Simulation summary

α-beryllium sulfate
functional: revPBE+D3
formation energy: -1.7 eV per atom
observed: formation enthalpy = -1200.8 kJ/mol, or -2.0742 eV/atom (tetragonal, 298 K)

gillespite (BaFeSi4O10)
functional: PBE+D3
remark: D3 may have made this false
formation energy: -2.6 eV per atom

Cs2SnP2Se6 (space group P21/c)
functional: optB88-vdW
formation energy: -0.6 eV per atom

Sc5Pb3 (space group P63/mcm)
functional: PBE+D3
formation energy: -0.5 eV per atom
observed: formation enthalpy = -490.4 kJ/mol (high-temperature direct synthesis calorimetry)

K2Mn(SO4)2·2H2O (space group P-1)
functional: LAK
formation energy: -1.7 eV per atom
observed: K2Mn(SO4)2(H2O)2 (phase not stated): formation enthalpy = -1.697 eV/atom (298 K)

farringtonite magnesium phosphate (space group P21/c)
functional: HSE06+D3
formation energy: -2.8 eV per atom
observed: formation enthalpy = -3780 kJ/mol (powder, 298 K, tabulated thermochemical value)

skutterudite LaOs4Sb12
functional: DFT (LDA)
formation energy: -0.2 eV per atom

jamesonite (Pb4FeSb6S14)
functional: DFT-PBEsol
formation energy: -0.4 eV per atom

chalcopyrite CdGeP2 (space group I-42d)
functional: DFT-PBE
formation energy: -0.1 eV per atom
observed: formation enthalpy = -97.2 kJ/mol

antifluorite beryllium carbide
functional: r2SCANh
formation energy: -0.3 eV per atom
observed: formation enthalpy = -117.2 kJ/mol (298 K)

orthorhombic germanium monosulfide (space group Pnma)
functional: revPBE
remark: it relaxed far from the starting structure
formation energy: -0.2 eV per atom
observed: formation enthalpy = -69 kJ/mol (298 K)

AlAs (aluminum arsenide)
functional: optB86b-vdW
formation energy: -0.5 eV per atom
observed: formation enthalpy = -120 kJ/mol (298 K, thermochemical tables)

BaMnO3 (barium manganite) (space group P63mc)
functional: DFT (LDA)
formation energy: -2.6 eV per atom

ScCl3 (scandium chloride) (space group R-3)
functional: DFT-PBE
formation energy: -2.2 eV per atom
observed: formation enthalpy = -225.44 kcal/mol (298 K, solution calorimetry)

spinel CdFe2O4 (space group Fd-3m)
functional: LAK
formation energy: -1.7 eV per atom
observed: formation enthalpy = -1069.8 kJ/mol

Ni2TiIn (space group Fm-3m)
functional: MACE-MPA-0 (a learned potential that was trained on PBE), at its own relaxed structure and not DFT's
formation energy: -0.3 eV per atom
observed: formation enthalpy = -114 kJ/mol (298 K, direct reaction calorimetry)